NbBS [R-3m] | r2SCAN+rVV10 | mean atomic volume: 14.1 Å^3/atom
tetragonal MnFeAs [P4/nmm] | r2SCAN | mean atomic volume: 14.6 Å^3/atom [experiment: volume = 14.00 Å³/atom (diffraction)]
PdxIr1−xSi (x = 0.25) [Pnma, No. 62], random-alloy phase | r2SCAN | mean atomic volume: 14.3 Å^3/atom
Ca2YTaO6 [P21/c] | r2SCAN | mean atomic volume: 13.1 Å^3/atom
Pd2Si0.762As0.238 [P-62m, No. 189], random-alloy phase | r2SCAN | mean atomic volume: 14.4 Å^3/atom
BaSrCu2 [P63mc] | r2SCAN+rVV10 | mean atomic volume: 32.6 Å^3/atom
TaHSe2 [R3m, No. 160] | r2SCAN+rVV10 | mean atomic volume: 17.0 Å^3/atom
TiSeS [P63mc, No. 186] | r2SCAN+rVV10 | mean atomic volume: 21.1 Å^3/atom
Zn0.5Cu0.5WO4 [P2/c], random alloy | r2SCAN (remark: The cell didn't keep the structure that is given, since it was strained by 4%, so its values are those of a distorted form) | mean atomic volume: 11.0 Å^3/atom
TlScP2S7 [C2] | r2SCAN+rVV10 | mean atomic volume: 24.0 Å^3/atom
NiPt0.25Fe0.75 [P4/mmm], random alloy | r2SCAN | mean atomic volume: 11.7 Å^3/atom
InxBi1−xN (x = 0.633) [P63mc, No. 186], random-alloy phase | r2SCAN (remark: The cell didn't keep the structure that is given, since its atoms moved up to 1.6 Å from their sites, so its values are those of a distorted form) | mean atomic volume: 17.2 Å^3/atom